- (11-20) Ti4CoAlN2 surface (P-6m2, hexagonal), t_film = 7.3 Å: DFT-PBEsol E_vac − EF 3.30 eV
- Zn4SeTe3 (Amm2, orthorhombic), neutral tellurium vacancy (V_Te) (site 2 of 2), 32 atoms/cell: PW91 calculated largest gap near EF 0.899 eV, calculated E_gap (HOMO-LUMO) 0.899 eV
- 4Hb-TaSe2, iodine on the selenium site (I_Se) (site 1 of 2), 1-in-24 replacement: PBE+D3(BJ) electronic density of states near the Fermi level (within about 0.4 eV) 0.548 states/eV per atom
- WAl4 (I4/m, tetragonal): rSCAN electronic density of states near the Fermi level (within about 0.4 eV) 0.427 states/eV per atom
- BaSrZrTiO6 (I-4, tetragonal): DFT (r2SCAN) K0 169 GPa
- (100) Ta2NbC3 surface (C2/m, monoclinic), t_film = 20.0 Å: PET-OMAD-S (machine-learned potential) surface energy per unit area 1.58 J m⁻²
- Ge4Si3C (R3m), Al substituting for Si (site 1 of 3), 1 in 12: DFT-PBEsol substitution energy -1.19 eV
- (110) GaSb surface, t_film = 6.6 Å: hybrid DFT (HSE06) ionization potential (IP) 4.98 eV [experiment: ionisation energy = 4.91 eV ((110) face)]